DFT results

1. CuPt-ordered In2PAs [R3m]: GFN1-xTB (tight binding) volume per atom 27.2 Å³ per atom
2. B2 LaMg [Pm-3m]: r²SCAN volume per atom 31.5 Å³ per atom; vs experiment: volume = 31.17 Å³/atom (diffraction)
3. Na2TaNbO6 [Pmm2], at p = 6 GPa: PBEsol volume per atom 12.0 Å³ per atom
4. Ba2ZrTiO6 [Amm2], +1% biaxial strain in the (100) plane: PET-MAD-S 1.6+D3(BJ) (machine-learned potential) volume per atom 14.1 Å³ per atom
5. BiSbO4 [Cmmm], +1.6% uniaxial strain along [001]: PBE volume per atom 14.8 Å³ per atom; vs experiment: unstrained BiSbO4 (C2/c): volume = 12.86 Å³/atom (293 K, diffraction)
6. CaZnO2 [Cmmm]: MACE-MPA-0 (machine-learned potential) volume per atom 15.7 Å³ per atom
7. MgTe3 [P-42_1m]: PBEsol (remark: doubtful) volume per atom 32.8 Å³ per atom
8. GdPdAl3 [Cmmm]: PBE+U volume per atom 20.4 Å³ per atom
9. TaNb3Se8 [P2/m], +0.75% [100] uniaxial strain: PBEsol volume per atom 21.3 Å³ per atom
10. Pb2HfSnO6 [P4/mmm]: SevenNet-l3i5 (machine-learned potential) volume per atom 14.2 Å³ per atom
11. GaB7N4Sb4 [Pmm2]: rev-vdW-DF2 volume per atom 16.8 Å³ per atom
12. A-site-ordered BaLaMn2O6, antiferromagnetic order between adjacent (001) planes: PBE volume per atom 12.2 Å³ per atom
13. ThSbS [P4/nmm]: SevenNet-0 (machine-learned potential) volume per atom 25.7 Å³ per atom
14. NbTi3O8 [Pmm2], +3% biaxial strain in the (100) plane: MACE-MPA-0 (machine-learned potential) volume per atom 18.8 Å³ per atom
15. Ga3AlSb4 [R3m]: RPBE volume per atom 31.4 Å³ per atom
16. In [I-43d]: SevenNet-l3i5 (machine-learned potential) volume per atom 27.4 Å³ per atom; vs experiment: In (I4/mmm): volume = 26.02 Å³/atom (diffraction)
17. MnRhNiSn [F-43m], at p = 15 GPa: PBEsol volume per atom 13.3 Å³ per atom
18. Cd3In2SnO8 [Cm], +0.8% biaxial strain in the (010) plane: PBEsol volume per atom 14.4 Å³ per atom
19. HfTa4C2N3 [R3m], at p = 8 GPa: PET-MAD-S 1.6 (machine-learned potential) volume per atom 10.8 Å³ per atom
20. hexagonal ErSi2, biaxial ε∥ = -2%, (0001) plane: CHGNet 0.3.0 (machine-learned potential) volume per atom 18.5 Å³ per atom
21. wurtzite CdSe [P63mc]: LDA volume per atom 27.6 Å³ per atom; vs experiment: volume = 28.05 Å³/atom (diffraction)
22. YGaAl4N6 [Cm], +0.5% biaxial strain in the (001) plane: PET-OMat-S (machine-learned potential) volume per atom 12.0 Å³ per atom
23. LaScF6 [P-3m1]: SevenNet-l3i5+D3(BJ) (machine-learned potential) volume per atom 14.8 Å³ per atom
24. 2H-CuGaO2 [P63/mmc]: PBEsol volume per atom 11.0 Å³ per atom; vs experiment: CuGaO2 (R-3m): volume = 11.32 Å³/atom (diffraction)